Simulation summary

| crystal | space group | system | method | remark | result | experiment |
|---|---|---|---|---|---|---|
| Zr8In4Al3Ga | I4/mmm | - | LAK | - | electronic DOS in a window of about ±0.4 eV centered on the Fermi energy 0.554 states/eV per atom | - |
| PbSnTe₂ | P2₁/m, #11 | - | r2SCAN+rVV10 | - | calculated density 7.289 g cm⁻³; mean nearest-neighbour distance 3.179 Å; unit-cell edge length a 6.430 Å; b-axis lattice constant 4.533 Å; lattice parameter c 9.084 Å; conventional-cell β 90.02 deg | - |
| VRuCoGa | P4mm, #99 | - | PBEsol | - | single-crystal elastic constant C12 220.1 GPa; single-crystal elastic constant C13 136.5 GPa; single-crystal elastic constant C33 229.7 GPa; single-crystal elastic constant C44 102.9 GPa; maximum local spin moment 0.629 μB; Poisson's ratio (Voigt–Reuss–Hill average) 0.321 | - |
| C28H30O2S2 | P-1 | at 1 GPa | DD-RSH-CAM | - | calculated bandgap 2.38 eV | - |
| HgS | Pm3̄m, #221 | with the lattice vectors of PbS | r2SCAN | - | mean nearest-neighbour distance 3.150 Å; mean distance d_avg of the 8 nearest atoms from the Hg site 3.150 Å | - |
| PdCrS₄ | P2/m, #10 | - | PBEsol+DMFT | - | calculated bandgap 0.00 eV | - |
| BaMg₄GeSi₂ | P4/mmm, #123 | - | BEEF-vdW | - | volume per atom 23.2 A^3/atom | - |
| MgGa₂GeO₆ | R3̄, #148 | - | r2SCAN+rVV10 | doubtful: it includes the strain energy of another functional's geometry | ΔE_f -2.25 eV atom⁻¹ | - |
| TiCrNb₂C₄ | C2/m, #12 | - | MS1 | doubtful: it includes the strain energy of another functional's geometry | ΔE_f -0.43 eV atom⁻¹ | - |
| Cr₄Al₁₁ | P1̄, #2 | at 12 GPa | MACE-MPA-0 (machine-learned potential) | - | volume per atom 13.4 A^3/atom | - |
| Ba2NiAl | R3m | on the lattice of Ba2PtAl | HSE06 | - | calculated bandgap 0.00 eV | - |
| Hg₅ZnSe₅Te | Pmm2, #25 | - | r2SCAN | - | ΔE_f -0.30 eV atom⁻¹ | - |
| ordered In₀.₅Al₀.₅Se₀.₂₅S₀.₇₅ | C2/m, #12 | C2/m ordering, 60% unlike pairs | MVS | - | calculated bandgap 0.45 eV | - |
| VTaCoSi₂ | I4̄m2, #119 | with the lattice vectors of ZrTaCoSi₂ | PBEsol+DMFT | - | maximum PM-phase persistent d-shell moment 2.492 μB; maximum instantaneous local moment of a d shell 2.905 μB | - |
| wurtz-kesterite Ag₂ZnSiS₄ | - | at 1.5 GPa | HLE17 | - | calculated direct gap E_g,dir 3.045 eV | Ag2ZnSiS4 (Pc) at ambient pressure: optical gap = 3.28 eV (at an unstated temperature, by diffuse reflectance spectroscopy) |
| HgMg4S5 | I-4 | +1.5% uniaxial strain along [110] | HSE12 | - | calculated direct gap E_g,dir 3.740 eV | - |
| ordered In₁.₅Al₀.₅NP | Pmm2, #25 | - | r2SCAN | - | ΔE_f -0.26 eV atom⁻¹ | - |
| InGa₆As₃Sb₄ | R3m, #160 | (0001)-plane biaxial strain: -3%, cell clamped out of plane | SevenNet-l3i5+D3(BJ) (machine-learned potential) | - | strain-induced change in total energy 20.65 meV atom⁻¹; mean biaxial stress (tension positive) -4.514 GPa | - |
| La4FeCuCo2Ge8 | Cm | -4.5% biaxial strain in the (001) plane | r2SCAN | - | calculated bandgap 0.00 eV | - |
| Ca2HfTiO6 | P4/mbm | - | evGW0@r2SCAN | - | calculated bandgap 4.56 eV | - |
| PtPd₄Cu₃ | Pmmm, #47 | - | PET-OMAD-S (machine-learned potential) | - | volume per atom 13.5 A^3/atom | - |
| Cs₃SO₄H | P4̄3m, #215 | [111] axis strained uniaxially by +1% | TASK | - | m_e* 0.62 m0 | - |
| SnCo₂SeS₂ | C2/m, #12 | - | PBEsol | - | min. optical phonon freq. at Γ (imag. as negative) -40.52 1/cm | - |
| V₄AuAlB₂ | P6̄m2, #187 | - | PBEsol | without LO-TO splitting | highest phonon wavenumber at q = 0 (without LO–TO splitting) 709 1/cm | - |